First-principles data

r²SCAN gives CsPbCO₃F (P-6m2) (biaxial ε∥ = +0.5%, (0001) plane) (remark: without LO-TO splitting) a top optical phonon of 1422 cm⁻¹. Measurements on unstrained CsPbCO3F (P-6m2) find a highest zone-centre phonon of 1407 cm⁻¹ (vibrational spectroscopy).